Relaxed structures from a DFT study of interstitial Ni in CdSe (P63mc)

They can include metastable forms and reference structures, such as a clean host or a free molecule. Learned potentials proposed many of the starting structures, and made any amorphous part.

A periodic cell (Cd24NiSe24, charge +2, atomic moments summing to 1.7 μB), relaxed in r2SCAN+rVV10 with forces of up to 0.23 eV/Å left:
49
Lattice="8.6326 0 -7.0431 -4.3163 7.476 -7.0431 4.3163 7.476 7.0431" pbc="T T T"
Cd 4.273 5.005 -10.547
Se 2.142 8.711 -7.966
Se 4.309 4.957 -7.927
Se 6.424 8.709 -7.762
Cd 8.413 2.637 -7.27
Cd 0.021 9.95 -7.056
Cd 6.419 6.184 -6.992
Cd 2.2 6.256 -7.045
Cd 8.632 9.936 -6.972
Cd 4.23 9.971 -6.993
Cd 6.41 13.647 -7.043
Ni -3.166 8.167 -5.661
Se 8.684 2.436 -4.48
Se -2.204 6.342 -4.465
Se 4.327 2.53 -4.373
Se 6.521 6.194 -4.37
Se 2.225 6.295 -4.413
Se 0.095 9.994 -4.412
Se 4.376 9.972 -4.373
Se 8.658 10.007 -4.354
Se 6.471 13.711 -4.415
Cd 0.091 5.064 -3.597
Cd 6.45 1.22 -3.55
Cd 4.337 5.014 -3.483
Cd 8.709 5.031 -3.511
Cd 6.525 8.698 -3.512
Cd 10.773 8.703 -3.511
Cd 2.246 8.755 -3.467
Cd 4.342 12.441 -3.501
Cd -1.919 8.867 -3.243
Se -0.035 5.092 -0.959
Se 8.587 4.938 -0.895
Se 4.295 4.953 -0.852
Se 6.438 8.676 -0.865
Se 10.687 8.665 -0.867
Se -0.09 12.39 -0.907
Se 4.405 12.39 -0.86
Se 2.083 1.197 -0.758
Se 2.129 8.714 -0.844
Cd 2.165 13.423 -0.182
Cd 2.163 6.221 -0.007
Cd 6.457 6.199 0.018
Cd 4.303 9.898 0.038
Cd 8.549 9.954 0.014
Se 2.2 6.235 2.626
Se 6.524 6.258 2.684
Se 4.279 10.025 2.7
Cd 6.464 8.767 3.406
Cd 4.359 5.015 3.493

A periodic cell (Cd24NiSe24, charge +2, atomic moments summing to 1.7 μB), relaxed in r2SCAN+rVV10 with forces of up to 0.14 eV/Å left:
49
Lattice="8.6326 0 -7.0431 -4.3163 7.476 -7.0431 4.3163 7.476 7.0431" pbc="T T T"
Cd 4.265 4.997 -10.541
Se 2.14 8.711 -7.967
Se 4.306 4.953 -7.92
Se 6.428 8.71 -7.791
Cd 8.407 2.644 -7.261
Cd 0.033 9.967 -7.053
Cd 6.418 6.191 -7.004
Cd 2.195 6.254 -7.044
Cd 8.625 9.935 -6.98
Cd 4.237 9.967 -7.001
Cd 6.416 13.651 -7.047
Ni -3.203 8.132 -5.646
Se 8.695 2.436 -4.489
Se -2.204 6.335 -4.464
Se 4.32 2.524 -4.363
Se 6.515 6.195 -4.382
Se 2.225 6.296 -4.415
Se 0.117 10.002 -4.414
Se 4.378 9.969 -4.382
Se 8.652 10.002 -4.362
Se 6.47 13.708 -4.419
Cd 6.452 1.217 -3.551
Cd 0.1 5.057 -3.594
Cd 4.335 5.013 -3.488
Cd 8.704 5.045 -3.51
Cd 6.523 8.696 -3.51
Cd 10.763 8.703 -3.511
Cd 2.253 8.755 -3.465
Cd 4.343 12.438 -3.503
Cd -1.902 8.878 -3.271
Se -0.031 5.094 -0.959
Se 8.589 4.941 -0.894
Se 4.299 4.964 -0.857
Se 6.438 8.678 -0.864
Se 10.684 8.669 -0.869
Se -0.082 12.393 -0.907
Se 4.405 12.383 -0.862
Se 2.129 8.719 -0.844
Se 2.084 1.199 -0.718
Cd 2.173 13.431 -0.185
Cd 2.166 6.227 -0.008
Cd 6.459 6.205 0.025
Cd 4.301 9.895 0.044
Cd 8.547 9.952 0.024
Se 2.201 6.236 2.625
Se 6.522 6.256 2.688
Se 4.277 10.017 2.704
Cd 6.457 8.76 3.422
Cd 4.357 5.015 3.498

A periodic cell (Cd48NiSe48, charge +2, atomic moments summing to 1.7 μB), relaxed in r2SCAN+rVV10:
97
Lattice="0 0 14.0861 12.9489 7.476 0 0 14.9521 0" pbc="T T T"
Cd 8.647 9.971 0.003
Cd 4.317 17.425 0.003
Cd 12.939 17.447 0.002
Se 12.943 9.956 2.638
Se 2.157 13.714 2.638
Se 6.48 13.715 2.638
Se 10.78 13.699 2.637
Se 8.645 17.433 2.638
Se 10.804 21.175 2.638
Se 2.151 6.223 2.654
Se 6.485 6.22 2.651
Se 4.319 9.976 2.652
Se 8.659 9.979 2.654
Se 4.319 17.41 2.655
Se 12.925 17.455 2.654
Cd 4.316 4.944 3.413
Cd 2.129 8.739 3.417
Cd 6.506 8.734 3.416
Cd 2.14 1.241 3.509
Cd 10.802 8.703 3.508
Cd 12.93 12.445 3.474
Cd 0.01 12.474 3.508
Cd 4.319 12.481 3.478
Cd 8.624 12.473 3.51
Cd 6.498 16.195 3.509
Cd 10.783 16.177 3.508
Cd 8.653 19.921 3.478
Ni 4.313 7.465 5.664
Se 12.872 12.407 6.13
Se 4.315 12.54 6.133
Se 8.707 19.882 6.133
Se 2.131 1.302 6.158
Se 4.312 5.136 6.156
Se 2.296 8.632 6.158
Se 6.332 8.629 6.156
Se 10.74 8.656 6.158
Se 0.069 12.432 6.158
Se 8.557 12.437 6.159
Se 10.837 16.133 6.157
Se 6.493 16.263 6.159
Cd 12.874 9.932 7.06
Cd 8.694 9.995 7.094
Cd 10.73 13.646 7.06
Cd 2.167 13.768 7.063
Cd 6.459 13.776 7.062
Cd 4.309 17.359 7.098
Cd 8.704 17.407 7.063
Cd 12.882 17.468 7.096
Cd 10.848 21.121 7.063
Cd 1.957 6.108 7.203
Cd 6.663 6.101 7.204
Cd 4.311 10.183 7.2
Se 4.318 2.506 9.703
Se 0.019 9.953 9.702
Se 8.615 9.952 9.702
Se 12.936 9.963 9.689
Se 2.167 13.714 9.691
Se 6.472 13.716 9.69
Se 10.785 13.689 9.689
Se 8.65 17.439 9.691
Se 10.802 21.166 9.691
Se 2.145 6.216 9.779
Se 6.49 6.215 9.783
Se 4.317 9.982 9.78
Cd 2.143 1.251 10.569
Cd 4.316 4.969 10.628
Cd 2.152 8.722 10.626
Cd 6.481 8.721 10.627
Cd 10.792 8.702 10.569
Cd 12.911 12.433 10.612
Cd 0.017 12.464 10.57
Cd 4.32 12.504 10.613
Cd 8.621 12.462 10.569
Cd 6.491 16.202 10.571
Cd 10.793 16.175 10.569
Cd 8.677 19.908 10.614
Se 2.158 1.252 13.204
Se 10.784 8.713 13.204
Se 12.935 12.448 13.24
Se 0.01 12.452 13.205
Se 4.318 12.474 13.24
Se 8.624 12.452 13.204
Se 6.477 16.206 13.206
Se 10.801 16.189 13.204
Se 8.649 19.924 13.242
Se 4.314 4.976 13.256
Se 2.158 8.721 13.253
Se 6.478 8.719 13.255
Cd 2.144 6.22 14.081
Cd 6.49 6.216 14.08
Cd 12.942 9.948 14.077
Cd 4.319 9.983 14.081
Cd 2.149 13.718 14.078
Cd 6.487 13.719 14.077
Cd 10.772 13.704 14.076
Cd 8.644 17.423 14.078
Cd 10.811 21.18 14.078

A periodic cell (Cd48NiSe48), relaxed in r2SCAN+rVV10:
97
Lattice="0 0 14.0861 12.9489 7.476 0 0 14.9521 0" pbc="T T T"
Cd 0.028 2.511 0.002
Cd 0.015 9.976 0
Cd 2.15 13.719 0.008
Cd 10.817 13.727 0
Cd 4.326 17.448 -0.001
Cd 8.651 17.449 -0.001
Cd 10.794 21.171 0.001
Cd 6.487 6.241 0.096
Ni 6.645 9.413 1.219
Se 2.164 6.227 2.637
Se 4.487 9.939 2.611
Se 0.045 9.958 2.639
Se 8.514 9.983 2.595
Se 12.921 9.959 2.642
Se 2.187 13.67 2.645
Se 6.478 13.737 2.63
Se 10.781 13.679 2.639
Se 4.295 17.394 2.641
Se 8.674 17.402 2.641
Se 10.8 21.176 2.64
Se 6.474 6.083 2.729
Cd 2.262 8.745 3.446
Cd 4.261 4.911 3.544
Cd 0 4.983 3.503
Cd 10.71 8.738 3.451
Cd 4.364 12.43 3.508
Cd 0.014 12.452 3.505
Cd 8.601 12.46 3.517
Cd 2.129 16.164 3.508
Cd 6.486 16.213 3.521
Cd 10.84 16.173 3.505
Cd 8.69 19.874 3.535
Cd 6.515 8.522 3.714
Se 0.014 4.98 6.15
Se 2.182 8.716 6.113
Se 10.8 8.715 6.113
Se 4.309 4.962 6.185
Se 0.013 12.452 6.153
Se 4.332 12.452 6.155
Se 8.644 12.46 6.162
Se 2.163 16.184 6.156
Se 6.488 16.199 6.168
Se 10.815 16.195 6.153
Se 8.662 19.915 6.176
Se 6.491 8.688 6.288
Cd 0.006 2.488 7.017
Cd 2.16 6.24 7.036
Cd 0.031 9.958 7.02
Cd 4.294 9.972 7.048
Cd 8.685 9.977 7.043
Cd 2.167 13.696 7.031
Cd 6.483 13.706 7.038
Cd 10.813 13.707 7.027
Cd 8.658 17.421 7.049
Cd 10.813 21.182 7.031
Cd 6.488 6.149 7.072
Cd 4.318 17.418 7.051
Se 0.031 2.498 9.664
Se 2.177 6.232 9.684
Se 6.494 6.193 9.72
Se 0.026 9.965 9.669
Se 4.319 9.978 9.697
Se 8.688 9.987 9.699
Se 2.162 13.707 9.675
Se 6.482 13.716 9.68
Se 10.828 13.718 9.669
Se 4.329 17.44 9.697
Se 8.655 17.437 9.695
Se 10.806 21.169 9.679
Cd 6.509 8.72 10.427
Cd 10.843 8.705 10.544
Cd 8.658 12.499 10.533
Cd 0.02 4.984 10.562
Cd 4.314 4.975 10.595
Cd 2.168 8.715 10.573
Cd 0.017 12.451 10.563
Cd 4.323 12.477 10.552
Cd 2.171 16.191 10.566
Cd 6.491 16.202 10.574
Cd 10.819 16.2 10.566
Cd 8.666 19.92 10.599
Se 6.45 8.643 13.121
Se 2.169 1.252 13.209
Se 0.014 4.995 13.205
Se 4.341 4.986 13.233
Se 8.63 4.989 13.236
Se 2.174 8.731 13.22
Se 10.846 8.709 13.189
Se 0.006 12.463 13.206
Se 4.311 12.51 13.188
Se 8.666 12.52 13.164
Se 6.489 16.204 13.217
Se 10.81 16.214 13.207
Cd 8.712 10.005 13.913
Cd 4.326 10.019 14.006
Cd 2.178 6.23 14.079
Cd 6.489 13.705 14.076

A periodic cell (Cd24NiSe24), relaxed in r2SCAN+rVV10 with forces of up to 0.19 eV/Å left:
49
Lattice="8.6326 0 -7.0431 -4.3163 7.476 -7.0431 4.3163 7.476 7.0431" pbc="T T T"
Ni 4.352 7.469 -11.351
Cd 4.337 4.941 -10.443
Cd 6.517 8.745 -10.435
Cd 2.133 8.751 -10.447
Se 4.308 4.959 -7.828
Se 2.144 8.736 -7.83
Se 6.499 8.721 -7.825
Cd 2.148 6.232 -7.002
Cd 6.469 6.217 -6.996
Cd 4.324 9.966 -6.997
Se 8.638 2.409 -4.458
Se -2.218 6.275 -4.475
Se 6.572 13.762 -4.475
Se 4.335 2.492 -4.372
Se 2.136 6.245 -4.362
Se 6.483 6.205 -4.359
Se -0.013 9.953 -4.378
Se 4.343 9.997 -4.358
Se 8.63 9.982 -4.369
Cd 8.647 4.94 -3.502
Cd -0.036 5.011 -3.498
Cd 4.299 4.99 -3.507
Cd 2.173 8.746 -3.511
Cd 6.483 8.706 -3.508
Cd 4.389 12.502 -3.506
Se 2.159 1.256 -0.928
Se -0.022 4.976 -0.865
Se 4.311 4.981 -0.862
Se 8.641 4.963 -0.868
Se 2.158 8.723 -0.865
Se 6.473 8.713 -0.863
Se 10.772 8.72 -0.927
Se 0.004 12.436 -0.935
Se 4.322 12.477 -0.872
Cd -0.012 2.455 -0.052
Cd 10.82 6.235 -0.071
Cd 2.125 13.722 -0.07
Cd 4.276 2.496 0.027
Cd 2.146 6.226 -0.01
Cd 6.479 6.218 -0.002
Cd 8.635 9.927 0.035
Cd 0.027 9.989 0.04
Cd 4.317 9.975 -0.01
Se 2.153 6.205 2.632
Se 6.522 6.233 2.639
Se 4.301 9.997 2.632
Cd 4.343 4.989 3.471
Cd 2.16 8.708 3.479
Cd 6.464 8.737 3.477

A periodic cell (Cd48NiSe48, charge +1, atomic moments summing to 0.9 μB), relaxed in r2SCAN+rVV10 with forces of up to 0.16 eV/Å left:
97
Lattice="0 0 14.0861 12.9489 7.476 0 0 14.9521 0" pbc="T T T"
Ni 0.009 0.01 2.627
Se 0 2.406 2.592
Se 4.36 2.516 2.625
Se 2.176 6.195 2.639
Se 6.52 6.257 2.64
Se 4.277 10.003 2.641
Se 8.592 9.987 2.628
Se 10.804 13.648 2.642
Se 2.084 13.746 2.59
Se 6.45 13.732 2.639
Se 12.947 17.396 2.628
Se 8.678 17.456 2.639
Se 10.877 21.225 2.595
Cd 0.025 4.983 3.546
Cd 4.365 5.006 3.525
Cd 2.16 8.685 3.525
Cd 6.433 8.748 3.525
Cd 4.325 12.475 3.548
Cd 8.602 12.477 3.525
Cd 10.796 16.143 3.525
Cd 6.515 16.222 3.525
Cd 8.645 19.932 3.531
Cd 10.668 8.802 3.648
Cd 0.022 12.311 3.649
Cd 2.29 16.265 3.641
Se 0.002 4.973 6.168
Se 4.328 4.986 6.16
Se 2.159 8.708 6.16
Se 6.465 8.725 6.161
Se 10.777 8.729 6.244
Se -0.001 12.439 6.245
Se 4.31 12.461 6.169
Se 8.623 12.462 6.161
Se 2.176 16.203 6.237
Se 6.486 16.202 6.16
Se 10.791 16.182 6.16
Se 8.641 19.938 6.157
Cd 2.17 6.221 7.043
Cd 6.479 6.236 7.04
Cd 4.307 9.96 7.044
Cd 6.474 13.715 7.044
Cd 10.783 13.695 7.044
Cd 8.645 17.441 7.04
Cd 0.005 2.505 7.074
Cd 10.774 6.219 7.077
Cd 0 9.916 7.066
Cd 8.592 9.988 7.067
Cd 2.172 13.695 7.074
Cd 4.358 17.463 7.065
Se 0.001 2.495 9.707
Se 2.16 6.221 9.683
Se 6.48 6.231 9.681
Se 0.001 9.942 9.699
Se 4.311 9.967 9.684
Se 8.615 9.976 9.7
Se 2.165 13.702 9.707
Se 6.472 13.707 9.683
Se 10.79 13.697 9.683
Se 8.639 17.443 9.68
Se 4.335 17.452 9.698
Se 10.786 21.175 9.709
Cd 10.777 8.727 10.533
Cd 0.002 12.439 10.531
Cd 2.173 16.204 10.536
Cd 0 4.992 10.567
Cd 4.322 4.992 10.56
Cd 2.166 8.709 10.563
Cd 6.463 8.717 10.562
Cd 4.327 12.452 10.567
Cd 8.628 12.468 10.563
Cd 6.487 16.194 10.56
Cd 10.784 16.185 10.562
Cd 8.621 19.926 10.567
Se 2.176 1.255 13.183
Se 0 4.983 13.215
Se 4.327 4.987 13.206
Se 2.16 8.706 13.209
Se 6.462 8.723 13.208
Se 10.77 8.726 13.182
Se 0.004 12.432 13.18
Se 4.32 12.456 13.214
Se 8.624 12.462 13.21
Se 6.484 16.198 13.206
Se 10.79 16.182 13.208
Se 8.628 19.929 13.216
Cd 12.946 9.95 13.994
Cd 2.149 13.711 13.995
Cd 10.805 21.179 13.987
Cd 2.166 6.218 14.076
Cd 6.477 6.236 14.078
Cd 0.002 9.948 14.062
Cd 4.306 9.963 14.078
Cd 8.618 9.97 14.062
Cd 6.474 13.712 14.076
Cd 10.785 13.695 14.078
Cd 4.33 17.449 14.059
Cd 8.642 17.434 14.076

A periodic cell (Cd24NiSe24, charge +1, atomic moments summing to 0.9 μB), relaxed in r2SCAN+rVV10 with forces of up to 0.30 eV/Å left:
49
Lattice="8.6326 0 -7.0431 -4.3163 7.476 -7.0431 4.3163 7.476 7.0431" pbc="T T T"
Cd 2.221 8.681 -10.561
Se 4.318 4.929 -7.932
Se 2.157 8.706 -7.923
Se 6.45 8.716 -7.945
Cd 4.302 9.989 -7.09
Cd 6.544 13.645 -7.081
Cd 8.648 2.439 -7.011
Cd -2.127 6.238 -6.993
Cd 6.527 6.286 -6.977
Cd 4.416 2.375 -6.904
Cd 2.146 6.324 -6.893
Se 4.328 9.959 -4.452
Se 8.668 2.482 -4.379
Se -2.114 6.201 -4.376
Se 6.508 6.231 -4.362
Se 8.673 9.947 -4.438
Se 0.031 9.975 -4.399
Se 6.539 13.696 -4.437
Se 4.364 2.482 -4.307
Se 2.177 6.238 -4.302
Cd 6.496 8.752 -3.591
Cd 4.382 12.448 -3.618
Cd 8.659 12.42 -3.556
Cd 0.065 12.468 -3.551
Cd 2.199 1.232 -3.476
Cd 0.025 4.97 -3.466
Cd 4.356 4.991 -3.504
Cd 8.686 4.973 -3.527
Cd -2.114 8.71 -3.548
Cd 10.795 8.7 -3.509
Cd 2.187 8.761 -3.51
Se 4.326 5.012 -0.864
Se 8.638 5.02 -0.884
Se 2.127 8.661 -0.876
Se 10.819 8.673 -0.87
Se 6.447 8.843 -0.915
Ni 6.577 11.318 -0.936
Se 0.094 12.437 -0.905
Se 4.397 12.364 -0.942
Se 2.201 1.229 -0.841
Se -0.039 4.936 -0.833
Cd 4.345 2.522 0.007
Cd 2.128 6.178 0.022
Cd 6.478 6.247 0
Cd -0.014 9.95 -0.037
Cd 4.17 9.908 0.136
Se 6.533 6.254 2.629
Se 2.203 6.22 2.656
Se 4.344 9.953 2.729

A periodic cell (Cd24NiSe24, charge +2, net moment 2 μB), relaxed in HSE06 with forces of up to 0.12 eV/Å left:
49
Lattice="8.6326 0 -7.0431 -4.3163 7.476 -7.0431 4.3163 7.476 7.0431" pbc="T T T"
Ni 4.331 7.486 -11.985
Se 4.302 4.959 -7.864
Se 2.133 8.725 -7.868
Se 6.479 8.722 -7.874
Cd 2.156 6.233 -7.041
Cd 6.449 6.226 -7.044
Cd 4.309 9.948 -7.046
Se 8.64 2.344 -4.444
Se 4.256 2.542 -4.428
Se 6.467 6.187 -4.414
Se -2.281 6.317 -4.44
Se 2.129 6.286 -4.412
Se 8.651 9.895 -4.429
Se 0.088 10.023 -4.429
Se 4.39 9.988 -4.417
Se 6.631 13.792 -4.442
Cd 2.122 1.287 -3.542
Cd 0.11 4.928 -3.489
Cd 4.274 5.022 -3.527
Cd 8.647 5.095 -3.49
Cd 6.499 8.673 -3.524
Cd 2.226 8.769 -3.524
Cd 4.226 12.414 -3.487
Cd 6.291 1.358 -3.397
Cd -1.95 8.841 -3.402
Cd 8.647 12.247 -3.393
Se 2.138 1.245 -0.896
Se 8.596 4.946 -0.887
Se -0.027 5.015 -0.887
Se 4.296 4.978 -0.897
Se 2.153 8.72 -0.896
Se 6.465 8.706 -0.896
Se 10.775 8.699 -0.898
Se 4.35 12.444 -0.885
Se 0.004 12.456 -0.897
Cd -0.027 2.525 -0.133
Cd 10.751 6.187 -0.125
Cd 2.193 13.684 -0.127
Cd 4.272 2.506 -0.021
Cd 2.162 6.236 -0.037
Cd 6.439 6.226 -0.039
Cd 4.31 9.934 -0.034
Cd 8.616 9.918 -0.021
Cd 0.022 9.974 -0.022
Se 2.186 6.175 2.609
Se 6.528 6.283 2.608
Se 4.271 9.983 2.613
Cd 4.387 5.025 3.502
Cd 2.17 8.659 3.5

A periodic cell (Cd24NiSe24, charge +1, net moment 1 μB), relaxed in HSE06:
49
Lattice="8.6326 0 -7.0431 -4.3163 7.476 -7.0431 4.3163 7.476 7.0431" pbc="T T T"
Cd 2.157 8.682 -10.563
Cd 4.267 5.014 -10.535
Se 4.28 4.967 -7.904
Se 2.143 8.712 -7.926
Se 6.453 8.704 -7.75
Cd 8.474 2.556 -7.184
Cd 2.149 6.241 -7.023
Cd 6.429 6.17 -7
Cd 0.014 9.966 -7.026
Cd 4.256 9.974 -6.999
Cd 8.645 9.955 -6.981
Cd 6.428 13.672 -7.037
Ni -2.802 8.356 -5.718
Se 8.684 2.39 -4.443
Se 4.342 2.503 -4.39
Se 6.505 6.186 -4.37
Se -2.24 6.347 -4.415
Se 2.183 6.262 -4.388
Se 0.087 9.997 -4.377
Se 4.365 9.963 -4.37
Se 8.644 10.003 -4.358
Se 6.439 13.692 -4.405
Cd -0.006 5.073 -3.594
Cd 8.683 4.944 -3.546
Cd 4.322 4.985 -3.5
Cd 2.234 8.735 -3.477
Cd 6.519 8.69 -3.513
Cd 10.771 8.702 -3.536
Cd 4.31 12.441 -3.494
Cd -1.961 8.852 -3.236
Se 2.154 1.239 -0.901
Se 8.606 4.944 -0.906
Se -0.044 5.023 -0.939
Se 4.296 4.965 -0.863
Se 6.443 8.692 -0.866
Se 10.708 8.676 -0.894
Se -0.074 12.409 -0.906
Se 4.331 12.42 -0.854
Se 2.135 8.704 -0.847
Cd 2.119 13.531 -0.1
Cd 2.137 6.203 -0.019
Cd 6.464 6.201 -0.012
Cd 4.297 9.922 0.022
Cd 8.577 9.953 0.006
Se 2.167 6.221 2.621
Se 6.499 6.247 2.644
Se 4.275 10.02 2.669
Cd 6.459 8.759 3.375
Cd 4.339 5.026 3.496

A periodic cell (Cd24NiSe24), relaxed in HSE06 with forces of up to 0.13 eV/Å left:
49
Lattice="8.6326 0 -7.0431 -4.3163 7.476 -7.0431 4.3163 7.476 7.0431" pbc="T T T"
Cd 4.295 5.026 -10.536
Cd 2.178 8.693 -10.541
Se 4.273 4.97 -7.895
Se 2.148 8.718 -7.899
Se 6.467 8.698 -7.812
Cd 8.551 2.495 -7.147
Cd 2.131 6.239 -7.014
Cd 6.443 6.173 -7.014
Cd -0.006 9.954 -6.987
Cd 4.288 9.978 -7.028
Cd 8.64 9.954 -7.002
Cd 6.46 13.698 -7.032
Ni -2.863 8.329 -5.77
Se 8.683 2.365 -4.425
Se 4.34 2.488 -4.382
Se 2.155 6.236 -4.372
Se 6.491 6.189 -4.373
Se -2.257 6.361 -4.42
Se 0.126 10.021 -4.352
Se 4.368 9.968 -4.383
Se 8.637 10.005 -4.369
Se 6.439 13.693 -4.393
Cd 8.658 4.884 -3.571
Cd -0.084 5.073 -3.591
Cd 4.311 4.973 -3.5
Cd 2.242 8.72 -3.484
Cd 6.514 8.692 -3.518
Cd 10.767 8.702 -3.536
Cd 4.307 12.449 -3.489
Cd -1.984 8.839 -3.339
Se 2.196 1.266 -0.907
Se -0.043 4.983 -0.925
Se 4.309 4.963 -0.858
Se 8.629 4.962 -0.911
Se 6.442 8.699 -0.868
Se 10.713 8.696 -0.899
Se -0.059 12.412 -0.902
Se 2.143 8.691 -0.847
Se 4.302 12.433 -0.847
Cd 2.109 13.641 -0.088
Cd 2.133 6.183 -0.017
Cd 6.479 6.201 -0.014
Cd 4.293 9.937 0.025
Cd 8.584 9.953 0.016
Se 2.148 6.213 2.627
Se 6.499 6.26 2.64
Se 4.276 10.009 2.667
Cd 6.454 8.761 3.45
Cd 4.337 5.039 3.505

A periodic cell (Cd24NiSe24, charge +4), relaxed in HSE06 with forces of up to 0.16 eV/Å left:
49
Lattice="8.6326 0 -7.0431 -4.3163 7.476 -7.0431 4.3163 7.476 7.0431" pbc="T T T"
Ni 4.322 7.488 -11.355
Se 4.305 4.968 -7.81
Se 2.166 8.747 -7.824
Se 6.486 8.725 -7.823
Cd 6.471 6.232 -6.994
Cd 2.163 6.257 -6.986
Cd 4.335 9.991 -6.982
Se 8.641 2.317 -4.481
Se 4.267 2.527 -4.41
Se 6.462 6.176 -4.37
Se -2.302 6.332 -4.42
Se 2.108 6.281 -4.36
Se 8.632 9.912 -4.405
Se 0.061 10.002 -4.411
Se 4.372 10.012 -4.354
Se 6.639 13.797 -4.441
Cd 0.083 4.914 -3.455
Cd 4.253 5.01 -3.513
Cd 8.63 5.037 -3.459
Cd 6.479 8.67 -3.506
Cd 2.206 8.771 -3.494
Cd 4.232 12.452 -3.431
Cd 6.292 1.347 -3.35
Cd -1.965 8.84 -3.35
Cd 8.644 12.246 -3.335
Se 2.173 1.256 -0.93
Se -0.042 4.981 -0.861
Se 4.309 4.984 -0.885
Se 8.649 4.97 -0.859
Se 2.163 8.711 -0.863
Se 6.476 8.713 -0.875
Se 10.771 8.706 -0.941
Se 0.037 12.445 -0.915
Se 4.348 12.479 -0.828
Cd -0.004 2.463 -0.139
Cd 10.841 6.224 -0.105
Cd 2.166 13.73 -0.08
Cd 4.29 2.517 -0.001
Cd 2.154 6.222 -0.041
Cd 6.477 6.223 -0.035
Cd 8.649 9.921 0.003
Cd 0.041 9.988 0.006
Cd 4.327 9.964 -0.03
Se 2.154 6.142 2.601
Se 6.517 6.263 2.608
Se 4.249 9.983 2.615
Cd 4.365 5.011 3.495
Cd 2.155 8.618 3.467
Cd 6.42 8.741 3.479

A periodic cell (Cd24NiSe24, charge +4), relaxed in HSE06:
49
Lattice="8.6326 0 -7.0431 -4.3163 7.476 -7.0431 4.3163 7.476 7.0431" pbc="T T T"
Ni 4.326 7.485 -11.225
Se 4.306 4.972 -7.851
Se 2.161 8.732 -7.856
Se 6.486 8.717 -7.858
Cd 2.158 6.243 -7.018
Cd 6.468 6.222 -7.025
Cd 4.332 9.967 -7.015
Se 8.63 2.372 -4.427
Se 4.216 2.553 -4.425
Se 6.465 6.168 -4.386
Se -2.267 6.292 -4.419
Se 2.114 6.278 -4.382
Se 8.632 9.85 -4.424
Se 0.11 10.031 -4.42
Se 4.381 9.994 -4.377
Se 6.6 13.775 -4.428
Cd 0.079 4.931 -3.457
Cd 4.255 5.022 -3.509
Cd 8.639 5.061 -3.462
Cd 6.474 8.648 -3.504
Cd 2.226 8.755 -3.499
Cd 4.254 12.432 -3.451
Cd 6.235 1.379 -3.391
Cd -1.916 8.863 -3.392
Cd 8.638 12.182 -3.382
Se 2.16 1.261 -0.898
Se -0.02 4.993 -0.855
Se 4.316 4.986 -0.874
Se 8.64 4.962 -0.855
Se 2.162 8.718 -0.866
Se 6.468 8.713 -0.871
Se 10.782 8.714 -0.903
Se 0.017 12.456 -0.897
Se 4.332 12.473 -0.845
Cd -0.005 2.488 -0.09
Cd 10.81 6.224 -0.084
Cd 2.163 13.722 -0.073
Cd 4.3 2.504 -0.014
Cd 2.163 6.225 -0.028
Cd 6.478 6.223 -0.027
Cd 8.639 9.932 -0.015
Cd 0.029 9.984 -0.016
Cd 4.319 9.967 -0.021
Se 2.172 6.163 2.622
Se 6.534 6.272 2.623
Se 4.255 9.989 2.623
Cd 4.378 5.033 3.51
Cd 2.167 8.639 3.504
Cd 6.406 8.746 3.506

A periodic cell (Cd24NiSe24, charge +4), relaxed in HSE06:
49
Lattice="8.6326 0 -7.0431 -4.3163 7.476 -7.0431 4.3163 7.476 7.0431" pbc="T T T"
Ni 4.332 7.499 -11.145
Se 4.308 4.996 -7.874
Se 2.162 8.745 -7.874
Se 6.487 8.729 -7.877
Cd 6.475 6.237 -7.035
Cd 2.158 6.256 -7.028
Cd 4.333 9.981 -7.032
Se 8.635 2.383 -4.406
Se 4.189 2.591 -4.43
Se 6.472 6.173 -4.396
Se -2.263 6.311 -4.408
Se 2.117 6.302 -4.391
Se 8.637 9.837 -4.435
Se 4.399 10.015 -4.392
Se 0.143 10.068 -4.425
Se 6.605 13.801 -4.415
Cd 2.079 1.296 -3.516
Cd 4.259 5.059 -3.499
Cd 8.652 5.077 -3.455
Cd 6.472 8.648 -3.505
Cd 2.252 8.773 -3.501
Cd 4.275 12.449 -3.454
Cd 6.207 1.417 -3.408
Cd 0.072 4.977 -3.448
Cd -1.876 8.898 -3.41
Cd 8.636 12.166 -3.408
Se 2.158 1.278 -0.878
Se 4.319 5.008 -0.869
Se 2.171 8.733 -0.87
Se 6.463 8.731 -0.874
Se 10.78 8.742 -0.882
Se 0.01 12.475 -0.88
Se -0.003 5.011 -0.843
Se 8.634 4.986 -0.848
Se 4.33 12.485 -0.844
Cd -0.001 2.511 -0.062
Cd 10.803 6.249 -0.072
Cd 2.163 13.736 -0.062
Cd 4.31 2.523 -0.019
Cd 6.478 6.249 -0.008
Cd 2.176 6.251 -0.007
Cd 0.029 9.994 -0.029
Cd 4.321 9.985 -0.008
Cd 8.628 9.965 -0.019
Se 2.184 6.187 2.64
Se 6.546 6.302 2.639
Se 4.254 10.025 2.636
Cd 4.395 5.063 3.527
Cd 2.184 8.663 3.527
